Simulation summary

Within r2SCAN, BaCaTi2O6 (Amm2) is found to have a hole mass (harmonic mean over directions) of 1.242 m_e.

Within PBEsol, orthorhombic SrZrO3 (strontium zirconium oxide) (Imma, orthorhombic) is found to have a volume of 13.7 Å³ per atom. Measurements on SrZrO3 (Pnma) find a volume of 13.79 Å³/atom (diffraction).

tetragonal EuPr2Se4 (europium praseodymium selenide) (I-42d, tetragonal) was studied in PBE+U, where its lattice constant a equals 9.082 Å and its lattice constant c equals 9.069 Å.

Dy2FeAl (P63cm) was studied in PBE, where its volume equals 21.2 Å³ per atom.

Within PBEsol, orthorhombic Ag-In-Bi compound AgInBi (Imm2, orthorhombic) is found to have a calculated band gap of 0.00 eV.

B1 AgF ((110) plane strained biaxially by +1%) was studied in MACE-MPA-0 (machine-learned potential), where its energy relative to the unstrained cell equals 0.002 meV/atom and its mean in-plane stress, positive in tension equals 0.004 GPa.

rhombohedral ordered Sn0.1Ge0.7Si0.2 (R3m, rhombohedral) ((0001) plane strained biaxially by +0.75%) was studied in PBE, where its lattice constant a equals 4.120 Å, its lattice constant c equals 50.05 Å, its density equals 4.627 g/cm³, its mean distance to the nearest neighbour equals 2.479 Å, its shortest distance from Si to its first shell of neighbours equals 2.427 Å and its longest distance from Si to its first shell of neighbours equals 2.495 Å.

Within LDA, Mo6AlSi (Pm-3) is found to have a formation energy of -0.32 eV per atom.